According to DFT (PBE), a neutral tin-site vacancy (next to 5 S and 1 Se) in TiSn$_3$S$_6$Se$_2$ (space group Cm) (24-atom supercell, referenced to the pure elements) has a formation energy E$_f$ of 1.69 eV. According to CHGNet 0.3.0 (machine-learned potential), ordered Al$_{0.25}$Ga$_{0.75}$P (space group P$\bar{4}$3m) has a mean atomic volume of 20.8 Å^3/atom. At the DFT (PBE) level, the (11-20) surface of HfTiH4 (space group R-3m) (9.9 Å film) shows a N(E) within ~0.2 eV of E$_F$ of 0.468 states/eV per atom. According to PET-OMAD-S (machine-learned potential), the Hf$_4$AuCu (100) surface (space group C2/m) (22.9 Å slab) has a surface energy of 2.42 J m-2. At the DFT-LDA level, the (100) surface of InAl2P3 (space group Imm2) (7.9 Å film) shows a calculated bandgap of 1.45 eV. According to HSE06 hybrid DFT, the m-hafnium dioxide (010) surface (10.3 Å slab) has a calculated smallest direct gap of 2.929 eV. Experiment gives bulk HfO2 (monoclinic, P21/c) a smallest direct gap of 5.61 eV (powder, 300 K, diffuse reflectance). According to r2SCAN meta-GGA, Bi substituting for Se (site 3 of 5) in a sheet of Sn3SSe5 (1 in 15) has a largest atomic spin magnetic moment of 0.212 Bohr magnetons. According to DFT (PBEsol), the (11-20) surface of Co2AsI (space group P-6m2) (5.4 Å film) has a surface energy of 0.64 J m-2. According to DFT (PBE), the Al$_3$PAs$_2$ (010) surface (space group Imm2) (18.0 Å slab) has a calculated bandgap of 1.01 eV. At the PBE+D3(BJ) level, magnesium on the copper site in SnCuO$_2$ (space group P4mm) (1 of 8 replaced) (remark: doubtful) shows a N(E) within ~0.4 eV of E$_F$ of 0.339 states/eV per atom. According to DFT (PBE), marcasite FeS2 (space group Pnnm) has a calculated widest band gap in the vicinity of the Fermi level of 0.894 eV and a calculated HOMO-LUMO energy gap ΔE$_{HL}$ of 0.894 eV. According to DFT (PBEsol), the B20 chromium monosilicide (001) surface (6.8 Å slab) (remark: doubtful) has an average nearest-neighbor distance ⟨d$_{NN}$⟩ of 2.307 angstrom, a distance between the top and bottom atomic planes of the slab of 5.411 angstrom and a minimum atomic pair distance r$_{min}$ of 2.197 angstrom. At the Stillinger-Weber (force field) level, ordered ZnSe$_{0.2}$Te$_{0.8}$ (space group I$\bar{4}$) shows an arithmetic mean of the Voigt and Reuss shear moduli of 24.61 GPa, a VRH Young's modulus of 65.17 GPa, a stiffness matrix element C11 of 92.34 GPa, a stiffness matrix element C12 of 46.53 GPa, a stiffness matrix element C13 of 48.11 GPa and a stiffness matrix element C33 of 86.33 GPa. At the MACE-MPA-0+D3(BJ) (machine-learned potential) level, the ferroelectric lithium tantalate (11$\bar{2}$0) surface (7.8 Å slab) shows a surface energy of 1.59 J m-2. At the DFT (PBE) level, Hf$_3$MoN$_2$ (space group Amm2) shows a N(E) within ~0.4 eV of E$_F$ of 0.488 states/eV per atom. According to DFT (PBE), the (0001) surface of α-quartz GeO2 (space group P3121) (7.6 Å film) (remark: doubtful: it includes the strain energy of another functional's geometry) has a surface energy of 0.85 J m-2. According to MACE-MPA-0+D3(BJ) (machine-learned potential), Au substituting for Zn in ZnN2O6 (space group Pa-3) (1 in 4) has an energy of substitution of 3.52 eV. According to vdW-DF2, TiV$_3$O$_8$ (space group P2/m) has a N(E) within ~0.4 eV of E$_F$ of 0.451 states/eV per atom, a spin polarisation near the Fermi level of 94.38 % and a largest atomic spin magnetic moment of 1.177 Bohr magnetons. At the revPBE+D3(BJ) level, P substituting for S in Cd2SSe (space group P3m1) (1 in 9) (remark: doubtful) shows a total spin magnetic moment of the cell of 0.207 Bohr magnetons and a largest atomic spin magnetic moment of 0.068 Bohr magnetons. According to HSEsol, manganese on the germanium site (site 4 of 4) in ordered Si$_{0.125}$Ge$_{0.875}$ (space group Cmm2) ((110)-oriented, in-plane biaxial strain of -1%, 1 of 28 sites doped) (remark: doubtful: the moment doesn't fit the electron count, so bands are partly filled on this k-mesh) has a calculated HOMO-LUMO energy gap ΔE$_{HL}$ of 0.000 eV, a total spin magnetic moment of the cell of 3.745 Bohr magnetons and a largest atomic spin magnetic moment of 3.935 Bohr magnetons. According to DFT (PBEsol), a neutral aluminum self-interstitial in D019 yttrium trialuminide (space group P6$_3$/mmc) (aluminum-rich, 24 atoms/cell) has a formation energy E$_f$ of 3.69 eV. According to DFT (PBE), niobium on the vanadium site in VMoC (space group Cm) (biaxial ε$_∥$ = +1% on (11$\bar{2}$0), 25% Nb) has an a-axis lattice constant of 5.217 angstrom, a b lattice parameter of 3.015 angstrom, a unit cell dimension c of 4.622 angstrom, an average distance from the impurity site to the 3 nearest atoms of 2.133 angstrom and a per-atom volume change ΔV/V$_0$ of 1.696 %. At the DFT (PBE) level, normal spinel Al$_2$MgO$_4$ shows a ΔH$_f$ of -2.99 eV atom⁻¹. Experimentally, it has a formation enthalpy of -2300.3 kJ/mol (spinel, 298 K). According to vdW-DF, the AlScGaN$_3$ (110) surface (space group I4mm) (6.5 Å slab) has an electron affinity of 2.56 eV. According to DFT (PBE), a neutral germanium-on-zirconium antisite defect (site 2 of 2) in ordered ZrGe$_{0.5}$Si$_{0.5}$O$_4$ (space group I$\bar{4}$) (24-atom supercell, referenced to the pure elements) has a formation energy E$_f$ of 8.32 eV. At the r²SCAN+rVV10 level, oxygen on the carbon site in Nb$_2$W$_3$C$_2$N$_3$ (space group P$\bar{6}$m2) (1 of 8 replaced) shows a N(E) within ~0.4 eV of E$_F$ of 0.275 states/eV per atom. At the DFT (PBEsol) level, arsenic on the silicon site (next to 2 Mo, 5 Si and 3 W) in W$_2$MoSi$_6$ (space group C2/m) (1 of 30 replaced) shows a N(E) within ~0.4 eV of E$_F$ of 0.144 states/eV per atom. According to DFT (PBE), SnGeTe2 (space group P4/mmm) has an energy relative to the composition-weighted average of SnTe and GeTe in their Fm$\bar{3}$m forms of 33.46 meV per atom, an arithmetic mean of the Voigt and Reuss shear moduli of 35.07 GPa and a VRH Young's modulus of 83.51 GPa. At the DFT (PBE) level, the (100) surface plane of nadorite (PbSbO$_2$Cl) (8.5 Å slab) shows an average nearest-neighbor distance ⟨d$_{NN}$⟩ of 2.330 angstrom, a distance between the top and bottom atomic planes of the slab of 8.190 angstrom and a minimum atomic pair distance r$_{min}$ of 1.985 angstrom. At the PBEsol+D3 level, a 2D sheet of CdPSe$_3$ (space group R$\bar{3}$) (layer count 1) shows a calculated bandgap of 1.35 eV. When bulk CdPSe3 (R-3) is measured, the band gap is 2.29 eV. According to DFT-LDA, TiVO$_4$ (space group I$\bar{4}$m2) has a N(E) within ~0.2 eV of E$_F$ of 0.536 states/eV per atom, a spin polarisation near the Fermi level of 91.46 % and a largest atomic spin magnetic moment of 1.031 Bohr magnetons. At the DFT-LDA level, manganese on the copper site (site 1 of 2) in kesterite-type CZGSe (dopant: Mn, 10%) (remark: doubtful: the moment doesn't fit the electron count, so bands are partly filled on this k-mesh) shows a total spin magnetic moment of the cell of 4.104 Bohr magnetons and a largest atomic spin magnetic moment of 3.475 Bohr magnetons.